Simulation summary

At the PBE level, ScIn2AlO6 (Cm) shows a cell volume per atom of 13.1 Å³/atom. At the PBEsol level, Hf2O8TiZr (I-4) (-1.2% biaxial strain in the (100) plane) shows a cell volume per atom of 10.6 Å³/atom. Experiment gives unstrained InAs (F-43m) a volume of 27.79 Å³/atom (diffraction). According to GFN1-xTB (tight binding), rock-salt InAs (Fm-3m) (-0.8% uniaxial strain along [110]) has a cell volume per atom of 19.5 Å³/atom. At the PBE+U level, Cs2F12HfNi3 (R-3m) shows a cell volume per atom of 17.0 Å³/atom. According to PET-OMAD-S (machine-learned potential), GeSb2Se4 (I-4m2) (at 4.5 GPa) has a cell volume per atom of 23.6 Å³/atom. Experimentally, unstrained AsGa (F-43m) has a volume of 22.59 Å³/atom (diffraction). At the Tersoff (force field) level, wurtzite AsGa (+1.2% uniaxial strain along [0001]) shows a cell volume per atom of 22.7 Å³/atom. At the GFN1-xTB (tight binding) level, Ge4Si3Sn (Amm2) shows a cell volume per atom of 24.1 Å³/atom. According to PET-MAD-S 1.6 (machine-learned potential), Ca3CdCl12Rb4 (Im-3m) (+0.75% uniaxial strain along [001]) has a cell volume per atom of 30.4 Å³/atom. According to SevenNet-0 (machine-learned potential), Ge3MoSi3W2 (Cm) (-0.75% uniaxial strain along [001]) has a cell volume per atom of 14.5 Å³/atom. According to rVV10, Ge2InSbTe5 (P3m1) (+2.4% biaxial strain in the (0001) plane) has a cell volume per atom of 31.8 Å³/atom. According to LDA, CN3Sc4 (Pm-3m) has a cell volume per atom of 11.2 Å³/atom. In experiments on CaC2 (P-1), the volume is 16.32 Å³/atom (diffraction). According to r2SCAN, CaC2 (R-3m) has a cell volume per atom of 17.0 Å³/atom. At the PBEsol level, Al2O8SnZn3 (Cm) shows a cell volume per atom of 10.7 Å³/atom. According to PBEsol, AuHgPd2 (Fm-3m) has a cell volume per atom of 16.5 Å³/atom. According to r2SCAN, MoN2W (P6_3/mmc) has a cell volume per atom of 10.1 Å³/atom. Experiment gives BiSe (Fm-3m) a volume of 26.87 Å³/atom (diffraction). At the PBE+D3(BJ) level, rock-salt BiSe shows a cell volume per atom of 28.1 Å³/atom.